{"formula": "CdH2O2", "case": "F substituting for O in a sheet, 1 in 14", "xc": "PBEsol", "remark": "doubtful", "electron work function [eV]": 2.09}
{"formula": "Ag2O3", "sg": "Fdd2", "case": "(010) surface, 9.7 Å film", "xc": "PBE+D3", "remark": "doubtful: it includes the strain energy of another functional's geometry", "E_surf [J m-2]": 1.31}
{"formula": "tetragonal Bi1 Hf1 Pd1", "sg": "I4mm, #107", "case": "(110) surface, 11.9 Å film", "xc": "PBE", "computed energy band gap [eV]": 0.00}
{"formula": "monoclinic As3 Br1 I2 Nb3", "sg": "Cm, #8", "xc": "MACE-MPA-0 (machine-learned potential)", "average volume per atom [Å^3/atom]": 27.5}
{"formula": "tetragonal Hf1 Se1 Si1", "sg": "P4/nmm, #129", "xc": "r2SCAN", "unit-cell edge length a [Å]": 3.605, "lattice constant c [Å]": 8.332, "density [g/cm³]": 8.759, "average nearest-neighbor distance [Å]": 2.679, "closest atom–atom distance [Å]": 2.549, "measured": "a = 3.63, c = 8.32 Å (diffraction), density = 8.65 g/cm³ (tetragonal, X-ray density)"}
{"formula": "Be3Ga", "sg": "P-6m2", "case": "neutral Ga vacancy, 48-atom cell", "xc": "PBEsol", "avg. 1NN radial relaxation around the defect (+ outward, − inward) [Å]": -0.107, "max. displacement of host atoms [Å]": 0.108}
{"formula": "rhombohedral Al3 In2 Sb5", "sg": "R3m, #160", "case": "(11-20) surface, 8.9 Å film", "xc": "LDA", "remark": "doubtful: it includes the strain energy of another functional's geometry", "E_surf [J m-2]": 0.60}
{"formula": "Mg3SeTe2", "sg": "I-4m2", "case": "Mn substituting for Mg (next to 2 Se and 2 Te), 16.7% Mn", "xc": "LAK", "computed maximum bandgap in the neighbourhood of the Fermi energy [eV]": 2.663, "computed electronic gap between occupied and empty levels [eV]": 2.663}